Computed values

ordered Ge0.125Si0.875 (P-43m), under biaxial strain of -1.5% in the (001) plane / PET-OMat-S (machine-learned potential) / average volume per atom 20.4 Å³ per atom
AgHgAsS3 (Cc), under biaxial strain of -0.5% in the (001) plane / DFT-PBE / average volume per atom 23.5 Å³ per atom [experiment: unstrained AgHgAsS3 (Cc): volume 21.86 Å³/atom (diffraction)]
LaYNb2O8 (P2), under biaxial strain of +0.75% in the (100) plane / PET-OMat-S (machine-learned potential) / average volume per atom 13.5 Å³ per atom
TiSiC2 (R3m) / DFT-PBE / average volume per atom 12.6 Å³ per atom
lead zirconate titanate 50/50 (P4mm), under biaxial strain of -1% in the (001) plane / DFT-PBEsol / average volume per atom 13.4 Å³ per atom
hafnium monocarbide (P63mc) / DFT-PBE / average volume per atom 14.7 Å³ per atom
cubic gallium(III) nitride, under biaxial strain of +3% in the (001) plane / GFN1-xTB (tight binding) / average volume per atom 13.3 Å³ per atom [experiment: unstrained GaN (P63mc): volume 11.52 Å³/atom (diffraction)]
fluorite-type cobalt disilicide (Fm-3m), under biaxial strain of +2% in the (001) plane / GFN1-xTB (tight binding) / average volume per atom 13.9 Å³ per atom [experiment: unstrained CoSi2 (Fm-3m): volume 12.87 Å³/atom (diffraction)]